With r2SCAN+rVV10, we obtain for WNbSe3Te [P3m1] (under biaxial strain of +2% in the (0001) plane) a theoretical band gap Eg of 0.00 eV.

Calculations on cubic CsPbBr3 [Pm-3m] with HSE06@PBE yield a theoretical band gap Eg of 1.99 eV.

With LAK, we obtain for Hf2SnSiO8 [I-4m2] (under biaxial strain of -1.5% in the (110) plane) a theoretical band gap Eg of 4.55 eV.

Calculations on CdI2-type titanium ditelluride with HSEsol yield a theoretical band gap Eg of 0.00 eV. Experiment gives TiTe2 (P-3m1) a band gap of 0 eV (metallic, no gap).

With LDA, we obtain for CuPt-ordered InGaSb2 [R3m] (+1.2% biaxial strain in the (0001) plane) a theoretical band gap Eg of 0.00 eV. Experiment gives unstrained Ga0.5In0.5Sb (alloy, F-43m) a band gap of 0.43 eV.

Calculations on MgFBr [P63/mmc] (-1.2% uniaxial strain along [1-100]) with optB88-vdW yield a theoretical band gap Eg of 3.53 eV.

Calculations on chromium sulfur bromide [Pmmn] with HSE06 yield a theoretical band gap Eg of 1.76 eV. Experimentally, it has a band gap of 1.54 eV (FeOCl-type layered, scanning tunnelling spectroscopy).

Calculations on ZrSn2GeO8 [I-4] with HSE06@PBE yield a theoretical band gap Eg of 3.48 eV.

With PBE, we obtain for lutetium nickel iron oxide (LuNiFeO4) [R3m] (under biaxial strain of +2.4% in the (0001) plane) a theoretical band gap Eg of 0.00 eV.

Calculations on calcium titanium oxide [Pm-3m] (with the lattice vectors of PbTiO3) with GW (G₀W₀@LDA) yield a theoretical band gap Eg of 3.28 eV. Measurements on unstrained CaTiO3 (Pnma) find a band gap of 3.3 eV (powder, diffuse reflectance).

With GW (G₀W₀@PBE), we obtain for aluminum indium phosphide (Al3InP4) [P-43m] (under biaxial strain of +1% in the (001) plane) a theoretical band gap Eg of 2.18 eV.

Calculations on Ge2Y2Te5 [P-3m1] (+3% biaxial strain in the (0001) plane, other dimensions held) with HSE06@PBE yield a theoretical band gap Eg of 1.24 eV.

Calculations on silver tantalum niobium oxide (Ag2TaNbO6) [R3] with HSE06@PBE yield a theoretical band gap Eg of 3.65 eV.

Calculations on Sc3AlN4 [Pm-3m] with LDA yield a theoretical band gap Eg of 0.19 eV.

Calculations on a two-dimensional (2D) nanosheet of indium monosulfide with HSE06@PBE yield a theoretical band gap Eg of 2.77 eV.

Calculations on KNbO2S [P4mm] (under biaxial strain of +4.5% in the (001) plane) with HSE06@PBE yield a theoretical band gap Eg of 3.45 eV.

Calculations on niobium tungsten molybdenum germanide (NbWMo2Ge8) [Pmmm] (+1% uniaxial deformation along [100]) with r2SCAN yield a theoretical band gap Eg of 0.00 eV.

Calculations on CsLaNF [R3m] (+3% uniaxial deformation along [11-20]) with HSE06@PBE yield a theoretical band gap Eg of 2.38 eV.

With r2SCAN, we obtain for WGeSi [Ibam] (-1.2% uniaxial deformation along [010]) a theoretical band gap Eg of 0.00 eV.

Calculations on Nb3HfO8 [Immm] with PBE yield a theoretical band gap Eg of 0.00 eV.

Calculations on TiSi2O6 [C2] with HSE03 yield a theoretical band gap Eg of 5.79 eV.

Calculations on calcium bismuth tin oxide (CaBi2SnO6) [R-3] (under biaxial strain of +0.75% in the (0001) plane) with PBE yield a theoretical band gap Eg of 2.92 eV.

Calculations on NaLiNb2O6 [R3] (+1.5% biaxial strain in the (11-20) plane) with HSE06@PBE yield a theoretical band gap Eg of 4.99 eV.

Calculations on wurtzite indium(III) arsenide with PBE0 yield a theoretical band gap Eg of 1.27 eV. Measurements on InAs (wurtzite, P63mc) find a band gap of 0.48 eV (nanostructure, 10 K, polarized photocurrent spectroscopy).